Calculated properties

* ZrIrGe [P-6m2]: MACE-MPA-0 (machine-learned potential) c44 58.64 GPa, VRH Poisson's ratio 0.328, longitudinal sound speed in the polycrystalline material 4.699 km/s, speed of sound (shear waves, polycrystal) 2.376 km/s, Debye temperature from elastic constants 308.2 K [experiment: ZrIrGe (Pnma): Debye temperature = 374 K (polycrystal, calorimetric, T^3 term of low-temperature specific heat)]